First-principles data

When TiCo2Si (Fm-3m) is measured, the saturation moment per atom is 0.49 μB (L2_1 Heusler, 5 K, SQUID magnetometry). When L21 TiCo$_{2}$Si is calculated with BLYP, the net magnetic moment μ is 0.50 μ_B/atom.
Measurements on unstrained MnCo2Ge (Fm-3m) find a saturation moment per atom of 1.27 μB (magnetisation measurement). We ran DFT (r2SCAN) on MnCo$_{2}$Ge in Fm$\bar{3}$m, no. 225 (biaxially strained by -4.5% in the (001) plane, cell otherwise fixed) and found that its net magnetic moment μ is 1.25 μ_B/atom.
When Mn$_{3}$ZnS$_{2}$Te$_{2}$ in Pm, no. 6 (+2.4% shear, axes [001] and [010]) is calculated with HLE16, the net magnetic moment μ is 0.00 μ_B/atom.
We ran HLE17 on Cs$_{2}$MoF$_{5}$ in P4/mmm, no. 123 (biaxially strained by +1.5% in the (001) plane, cell otherwise fixed) (remark: not the ground state) and found that its net magnetic moment μ is 0.38 μ_B/atom.
When La$_{2}$Mn$_{2}$O$_{3}$S$_{2}$ in I4/mmm, no. 139 is calculated with WC, the net magnetic moment μ is 0.00 μ_B/atom.
We ran HISS on NbRhSb in F$\bar{4}$3m, no. 216 and found that its net magnetic moment μ is 0.33 μ_B/atom.
When TiMnTe$_{4}$ in P$\bar{3}$m1, no. 164 (at p = 1 GPa) is calculated with DFT (LDA), the net magnetic moment μ is 0.44 μ_B/atom.
When AlCrH6 in R-3, rhombohedral is calculated with PBEsol+U, the net magnetic moment μ is 0.38 μ_B/atom.